First-principles data

Q: What does HSE03 give for cubic Cu2O (Pn-3m)?
A: The calculated min. direct gap is 1.700 eV.
Experimentally, it has a band gap of 2.17 eV (300 K, direct).

Q: What does HSE06@PBE give for wurtzite Si0.5Ge0.5 (P6_3mc)?
A: The calculated min. direct gap is 1.069 eV.

Q: What does LDA give for a (001)-oriented surface of monoclinic GaAlS3 (C2/m) (d_slab = 6.9 Å)?
A: The calculated min. direct gap is 1.905 eV.

Task: estimate the PBE result for a (11-20)-oriented surface of WC-type TaAs (d_slab = 6.8 Å) (remark: doubtful: the gap is so narrow that the bands may be crossed or inverted).
Answer: calculated min. direct gap 0.346 eV

Task: estimate the HSE06 result for wurtzite LiI.
Answer: calculated min. direct gap 5.362 eV
Experiment gives LiI (P63mc) an optical gap of 6.12 eV (film, exciton spectrum).

Q: What does HSE06@PBE give for a sheet of PAsO4 (Pnma) (1 layer)?
A: The calculated min. direct gap is 6.377 eV.

Q: What does HSE06@PBE give for GaNbO4 (Cmmm)?
A: The calculated min. direct gap is 3.523 eV.

Q: What does PBE give for a (100)-oriented surface of orthorhombic BiSbSe3 (Pnma) (d_slab = 11.6 Å)?
A: The calculated min. direct gap is 1.063 eV.